cubic intermetallic Sr8IrRu3 (#221) by DFT-HSE06 => E_form 0.45 eV atom⁻¹
cubic intermetallic Y3Mg (#221) by DFT-HSE06 (remark: doubtful: it includes the strain energy of another functional's geometry) => E_form 0.04 eV atom⁻¹
TiHfGaAl (Pmmm) by MACE-MPA-0 (machine-learned potential) => E_form -0.41 eV atom⁻¹
cubic intermetallic Sr2AgGa (#225) by DFT-r2SCAN => E_form -0.30 eV atom⁻¹
hexagonal tungsten molybdenum carbide (WMo5C6) (#187) by OFR2 => E_form -0.26 eV atom⁻¹
rhombohedral intermetallic Hf2Mo3Pt (#166) by MS-B86bl => E_form -0.37 eV atom⁻¹
trigonal lutetium aluminum tungsten oxide (LuAlWO6) (#149) by LAK (remark: doubtful: it includes the strain energy of another functional's geometry) => E_form -3.12 eV atom⁻¹
monoclinic P2Se (#11) by PET-MAD-S 1.6+D3(BJ) (machine-learned potential) => E_form -0.01 eV atom⁻¹
rhombohedral gold iridium sulfide (AuIrS2) (#166) by PET-OMat-S (machine-learned potential) => E_form -0.34 eV atom⁻¹
orthorhombic intermetallic W2Ru (#65) by DFT-HSE06 => E_form 0.20 eV atom⁻¹
Sn2Ge3Se2TeS2 (Cm) by DFT (LDA) (remark: doubtful: it includes the strain energy of another functional's geometry) => E_form -0.29 eV atom⁻¹
rhombohedral ordered Mg0.25Zn0.75S0.75Se0.25 (#160) by SOGGA => E_form -0.85 eV atom⁻¹
CsRb2GaF6 (P-1) by DFT-PBEsol => E_form -2.79 eV atom⁻¹
hexagonal Sr3Ca3As4P2 (#189) by DFT-r2SCAN => E_form -1.26 eV atom⁻¹
trigonal TiW2Si2C5 (#156) by DFT-HSE06 => E_form 0.24 eV atom⁻¹
Ta4Nb3 (I4/mmm) by optB88-vdW => E_form 0.00 eV atom⁻¹
monoclinic ordered Mg0.25Cd0.25Zn0.5S0.75Se0.25 (#8) by optB88-vdW => E_form -1.09 eV atom⁻¹
TiHfSb (I4mm) by MACE-MPA-0 (machine-learned potential) => E_form -0.42 eV atom⁻¹
monoclinic LuYLi2SeS3 (#6) by AM05 => E_form -1.76 eV atom⁻¹
monoclinic ordered In0.4Ga0.2Al0.4P0.6Sb0.4 (#8) by r2SCAN+D3(BJ) => E_form -0.37 eV atom⁻¹
orthorhombic strontium orthoplumbate (#55) by DFT-PBEsol => E_form -2.14 eV atom⁻¹ [expt.: formation enthalpy = -1565 kJ/mol (powder, 298.15 K, isoperibol solution calorimetry in 6M HCl)]
cubic calcium gallium nitride (Ca3GaN) (#221) by r2SCAN+D3(BJ) => E_form -0.76 eV atom⁻¹
trigonal strontium vanadium palladium selenide (SrV2PdSe8) (#147) by DFT-HSE06 => E_form -0.65 eV atom⁻¹
TiPd5 (Cmmm) by WC => E_form -0.50 eV atom⁻¹
La2Pd2Sn (Immm) by BEEF-vdW => E_form -0.90 eV atom⁻¹
Li2Ca2BrCl5 (P1) by r2SCAN+rVV10 => E_form -2.47 eV atom⁻¹
orthorhombic intermetallic Sc2PdCuAl4 (#38) by DFT-HSE06 => E_form -0.71 eV atom⁻¹
BaCuGa3 (I4mm) by PET-OMat-S (machine-learned potential) => E_form -0.35 eV atom⁻¹
NbTa2W3 (P-3m1) by DFT (LDA) (remark: doubtful: it includes the strain energy of another functional's geometry) => E_form -0.06 eV atom⁻¹
trigonal intermetallic SrCd2Bi2 (#164) by DFT-r2SCAN => E_form -0.50 eV atom⁻¹
Ba2SrO3 (P-3m1) by DFT-PBEsol => E_form -2.65 eV atom⁻¹
monoclinic intermetallic Mo3Ni2 (#12) by DFT-PBEsol => E_form -0.03 eV atom⁻¹